Simulation summary

crystal	symmetry	case	functional	remark	result	measured
rock-salt ScN	-	(001)-plane biaxial strain: -1%	SevenNet-l3i5 (machine-learned potential)	without LO-TO splitting	maximum zone-center phonon frequency (no LO-TO splitting) 320 cm^-1	ScN (Fm-3m): highest zone-centre phonon 340.7 cm⁻¹ (film, spectroscopic ellipsometry)
ordered W0.75Mo0.25O3	Amm2	ε = +2.4% along [010], all other strain components zero	r2SCAN	doubtful	CBM effective mass 0.27 m_e	-
ordered GeS1.25Se0.75	P3m1	-	LDA	doubtful: it includes the strain energy of another functional's geometry	E_f -0.30 eV/atom	-
ordered GaP0.25Sb0.75	Pmm2	-	PBEsol	-	volume 26.2 A^3/atom	-
SiO2	Fddd	ε = +3.6% along [001], all other strain components zero	PBEsol	-	computed band-gap energy 5.33 eV	unstrained SiO2 (quartz, P3121): band gap 9.0 eV (approximate)
Hf3Si3N8	R3	-	PET-OMat-S+D3(BJ) (machine-learned potential)	-	G_VRH 81.26 GPa; Hill-averaged Young's modulus 207.4 GPa; stiffness matrix element C11 238.2 GPa; stiffness matrix element C12 93.42 GPa; stiffness matrix element C13 94.88 GPa; stiffness matrix element C33 371.4 GPa	-
barium monoferrite (BaFe2S4)	I4/m	+0.8% biaxial strain in the (001) plane	r2SCAN	-	unit-cell edge length a 7.802 angstrom; length of lattice vector c 5.332 angstrom; crystal density 3.861 g/cm^3; mean nearest-neighbour distance 2.377 angstrom; shortest center-to-vertex distance in the Ba coordination polyhedron 3.326 angstrom; longest center-to-vertex distance in the Ba coordination polyhedron 4.122 angstrom	unstrained BaFe2S4 (β, I4/m): a = 7.678, c = 5.292 Å
Hf4CN3	Cmmm	(100)-plane biaxial strain: +2%	PET-OMAD-S (machine-learned potential)	-	strain energy per atom 14.04 meV atom⁻¹; average in-plane stress (tensile positive) 9.383 GPa	-
ZrSnTe4	P-3m1	(0001)-plane biaxial strain: +0.5%	r2SCAN+rVV10	-	mean density of states in a window of roughly ±0.2 eV centred on EF 0.249 states/eV per atom	-
MoTe2	-	sheet, -1.6% uniaxial strain in its plane, at right angles to a shortest lattice vector	CHGNet 0.3.0+D3(BJ) (machine-learned potential)	-	lowest zone-center optical phonon frequency (negative if imaginary) 95.34 cm^-1	-
B2 IrAl	Pm-3m	at 6 GPa	LDA	doubtful	mean density of states in a window of roughly ±0.2 eV centred on EF 0.244 states/eV per atom; average electron speed at the Fermi level 4.892 10⁵ m/s	-
SnGe2SiO8	Cmm2	-	revPBE	-	directionally averaged hole effective mass (harmonic mean) 1.387 m_e	-